crystal & space group & case & theory & remark & result & experimental value \\
\hline
Sn$_2$Si$_4$C$_5$Ge & Pm, monoclinic & uniaxially strained by +2.4% along [100], zero transverse strain & DFT (PBEsol) & - & DOS within ~0.4 eV of E$_F$ 0.101 states/eV per atom; energy relative to the unstrained structure 5.645 meV atom⁻¹; σ$_{uniaxial}$ (tensile > 0) 5.745 GPa & - \\
Al$_2$ZnO$_4$ spinel & - & uniaxially strained by -2.4% along [001], zero transverse strain & DFT (PBE) & - & energy relative to the unstrained structure 5.300 meV atom⁻¹; σ$_{uniaxial}$ (tensile > 0) -6.854 GPa & - \\
Sn$_6$O & P-31m, trigonal & - & SevenNet-0 (machine-learned potential) & - & K$_0$ 67 GPa & - \\
Mg6S2Se3Te & P3m1 & - & DFT (PBEsol) & - & static relative permittivity 7.4 & - \\
MoHfN$_2$ & P-3m1, trigonal & ε_[1-100] = +0.75%, uniaxial & r2SCAN meta-GGA & - & unit cell dimension a 2.972 angstrom; lattice constant c 5.746 angstrom; ρ$_{calc}$ 11.47 g/cm3; mean NN distance 2.231 angstrom; minimum first-shell distance around N 2.228 angstrom; longest N–X distance (X = first-shell neighbor) 2.244 angstrom & - \\
WC-type MoP & - & ε_[0001] = +1.6%, uniaxial & DFT (PBEsol) & - & volume per atom 14.2 Å³/atom & unstrained MoP (P-6m2): volume = 14.35 Å³/atom (diffraction) \\
AlAg$_2$Li & Fm-3m, cubic & lattice fixed to that of LiAg$_2$In & DFT (PBE) & - & DOS within ~0.2 eV of E$_F$ 0.308 states/eV per atom; Fermi velocity averaged over the Fermi surface 11.33 10⁵ m/s; modulus of rigidity (Hill average) 20.86 GPa; E$_{Hill}$ 51.84 GPa; single-crystal elastic constant C11 46.74 GPa; single-crystal elastic constant C12 27.00 GPa & - \\
calcite-type FeBO$_3$ & - & - & CHGNet 0.3.0 (machine-learned potential) & not the ground state & volume per atom 9.3 Å³/atom & volume = 8.95 Å³/atom (diffraction) \\
FeMnAs & P-62m, hexagonal & -0.75% (10-10) biaxial strain & DFT (PBE) & doubtful & DOS within ~0.2 eV of E$_F$ 0.428 states/eV per atom; spin polarisation near the Fermi level -30.00 % & - \\
Al4TeSeS2 & P3m1 & - & GW (G0W0 from PBE) & - & theoretical band gap 1.60 eV & - \\
WMo3S8 & Pmm2 & -1% biaxial strain in the (010) plane & PBE+D3(BJ) & - & longest Mo–X distance (X = first-shell neighbor) 2.399 angstrom; lattice strain Δd/d$_0$ of the (010) planes 0.347 % & - \\
Al$_2$LuScO$_6$ & P-3m1, trigonal & - & MACE-MPA-0 (machine-learned potential) & - & volume per atom 11.0 Å³/atom & - \\
cubic In$_2$Ge$_2$O$_7$ & - & external pressure of 4 GPa & DFT (PBEsol) & without LO-TO splitting & highest optical phonon frequency at Γ 803 cm-1 & - \\
SnCdO$_2$ & Imma, orthorhombic & - & DFT-LDA & doubtful: it includes the strain energy of another functional's geometry & E$_{form}$ -1.24 eV/atom & - \\
Pd$_2$RuMn & Pmmm, orthorhombic & - & PET-OMat-S (machine-learned potential) & not the ground state & frequency of the lowest Γ-point optical mode (negative values denote imaginary frequencies) 105.4 cm-1 & - \\
MoNbN$_2$ & P-3m1, trigonal & ε_[0001] = -3%, uniaxial & DFT-LDA & - & DOS within ~0.2 eV of E$_F$ 0.371 states/eV per atom; energy relative to the unstrained structure 22.38 meV atom⁻¹; σ$_{uniaxial}$ (tensile > 0) -23.60 GPa & - \\
Ta6PtAl & Pm-3 & - & DFT (PBE) & - & ρ$_{calc}$ 15.48 g/cm3; mean NN distance 2.669 angstrom; unit cell dimension a 5.196 angstrom; average distance from the Ta site to its 14 nearest neighbors 3.019 angstrom & - \\
NbTaK$_2$O$_6$ & P4/mmm, tetragonal & - & HSE06@PBE & - & theoretical band gap 3.49 eV & KTa0.5Nb0.5O3 (alloy): band gap = 3.6 eV \\
Ti$_3$HfO$_8$ & P-4m2, tetragonal & +0.5% (100) biaxial strain & SevenNet-0+D3(BJ) (machine-learned potential) & - & volume per atom 12.2 Å³/atom & - \\
Cd$_4$SrBaAs$_4$ & P-3m1, trigonal & - & r2SCAN meta-GGA & - & unit cell dimension a 4.517 angstrom; lattice constant c 15.19 angstrom; ρ$_{calc}$ 6.026 g/cm3; mean NN distance 2.846 angstrom; minimum first-shell distance around Ba 3.317 angstrom; longest Ba–X distance (X = first-shell neighbor) 3.317 angstrom & - \\
K2Te3 & Pnma & - & DFT (PBEsol) & - & longest K–X distance (X = first-shell neighbor) 3.881 angstrom & - \\
Li$_3$SI & R3, rhombohedral & - & PBE+D3(BJ) & without LO-TO splitting & highest optical phonon frequency at Γ 530 cm-1 & - \\
AlGa$_3$PAs$_3$ & Cm, monoclinic & +1.6% (010) biaxial strain & r2SCAN meta-GGA & - & unit cell dimension a 13.38 angstrom; unit-cell edge length b 3.942 angstrom; lattice constant c 6.984 angstrom; ρ$_{calc}$ 4.505 g/cm3; mean NN distance 2.428 angstrom; minimum first-shell distance around As 2.447 angstrom & - \\
Ga$_2$In$_3$Sb$_3$As$_2$ & Imm2, orthorhombic & - & DFT (PBEsol) & - & theoretical band gap 0.00 eV & - \\
W$_2$Ta$_3$C$_5$ & C2/m, monoclinic & - & r2SCAN meta-GGA & - & average distance from the W site to its 6 nearest neighbors 2.224 angstrom & - \\
LiC & Immm, orthorhombic & - & DFT (PBEsol) & - & modulus of rigidity (Hill average) 29.68 GPa; E$_{Hill}$ 72.77 GPa & - \\
Ga$_3$PAs$_2$ & I-4m2, tetragonal & - & PW91 & - & theoretical band gap 0.51 eV & - \\
K$_2$BrI & P4/mmm, tetragonal & - & PET-MAD-S 1.6+D3(BJ) (machine-learned potential) & without LO-TO splitting & highest optical phonon frequency at Γ 146 cm-1 & - \\
Sc$_4$ZnCdO$_8$ & F-43m, cubic & - & DFT (PBEsol) & - & VRH Poisson's ratio 0.320; longitudinal sound speed in the polycrystalline material 7.217 km s⁻¹; isotropic aggregate V$_S$ 3.716 km s⁻¹; Debye temperature derived from elastic moduli 535.5 K & - \\
NiCo$_5$Fe$_2$ & P4/mmm, tetragonal & ε_[001] = -1%, uniaxial & EAM (force field) & - & volume per atom 11.2 Å³/atom & - \\
BSb & F-43m & - & DFT-LDA & - & volume per atom 17.3 Å³/atom & - \\
MnFe3Ni4 & P2/m & +0.75% biaxial strain in the (001) plane & MEAM (force field) & - & volume per atom 11.7 Å³/atom & - \\